DFT results

- Ca2MgAg4Ga3 (P-4m2): r2SCAN cell volume per atom 21.1 A^3/atom
- D022 TaAl3 (I4/mmm): LAK cell volume per atom 15.9 A^3/atom; vs measured: volume 15.75 Å³/atom (293 K, diffraction)
- ZnAlInS2Te2 (C2): PET-OMat-S (machine-learned potential) cell volume per atom 28.4 A^3/atom
- FeNiAl2 (P4/mmm): HSE06 cell volume per atom 11.5 A^3/atom
- Ac2HfN2Se2 (I4/mmm): SevenNet-0 (machine-learned potential) cell volume per atom 21.2 A^3/atom
- C9H3Cl2NO2S (C2/c), at 3 GPa: r2SCAN+D3(BJ) cell volume per atom 11.2 A^3/atom; vs measured: C9H3Cl2NO2S (C2/c) at ambient pressure: volume 13.11 Å³/atom (120 K, diffraction)
- TaRuPd4 (F-43m): MS-B86bl cell volume per atom 15.3 A^3/atom
- Ir3AlB (R-3m): PBEsol cell volume per atom 13.4 A^3/atom
- P3S3O2 (I4/mmm): rev-vdW-DF2 cell volume per atom 14.4 A^3/atom
- V4W (I4/m): GAM cell volume per atom 14.0 A^3/atom
- KScSSe (R3m): PBEsol cell volume per atom 23.8 A^3/atom
- Zn2HfZrN4 (P2/m): PBEsol cell volume per atom 11.0 A^3/atom
- Al2GaTe3 (C2/m): r2SCAN+D3(BJ) cell volume per atom 31.1 A^3/atom
- ScMgAg2Au3 (C2): N12 cell volume per atom 18.2 A^3/atom
- LaAu2 (Cmmm): PET-OMat-S (machine-learned potential) cell volume per atom 24.5 A^3/atom
- PoCl2 (P4/mmm), started as Pmmm: HISS cell volume per atom 27.3 A^3/atom; vs measured: PoCl2 (Pmmm): volume 23.77 Å³/atom (diffraction)
- La5Sc3Sb8 (R-3m): r2SCAN cell volume per atom 31.6 A^3/atom
- CoCu3Al2 (P4mm): MACE-MPA-0 (machine-learned potential) cell volume per atom 12.3 A^3/atom
- Hg3HfSe2Br6 (P21/c): PET-MAD-S 1.6 (machine-learned potential) cell volume per atom 30.9 A^3/atom
- Pd5Ag4 (I4/mmm): EAM (force field) cell volume per atom 15.6 A^3/atom
- TiTaRh5Pt (Pmm2): r2SCAN cell volume per atom 14.3 A^3/atom
- KLiInAs (R3m): PBEsol cell volume per atom 27.3 A^3/atom
- La2CoAg (P21/m), +1.5% uniaxial strain along [010]: r2SCAN cell volume per atom 25.4 A^3/atom
- half-Heusler ErPdBi: PBEsol cell volume per atom 24.4 A^3/atom
- Ni2O3 (R-3m), at 4.5 GPa: rev-vdW-DF2 cell volume per atom 9.5 A^3/atom
- C2H6N10O2 (P-1): rVV10 cell volume per atom 8.8 A^3/atom; vs measured: volume 8.73 Å³/atom (153 K, diffraction)
- MgPd2Zn (Fm-3m): PBEsol cell volume per atom 14.4 A^3/atom
- CdTiO3 (I4/mcm): vdW-DF-C09 cell volume per atom 11.0 A^3/atom; vs measured: CdTiO3 (Pna21): volume 11.03 Å³/atom (diffraction)
- Heusler VCo2Sn: HSE12s (remark: doubtful: the cell isn't fully relaxed) cell volume per atom 16.2 A^3/atom; vs measured: volume 13.46 Å³/atom (diffraction)
- BaCaBiBr (R-3m): SevenNet-0 (machine-learned potential) cell volume per atom 40.6 A^3/atom
- KAg3CdC6N6 (P312), +1.5% biaxial strain in the (0001) plane: MS1 cell volume per atom 21.3 A^3/atom
- Fr3KBr4 (Cmmm), +1.5% uniaxial strain along [010]: PBEsol cell volume per atom 46.5 A^3/atom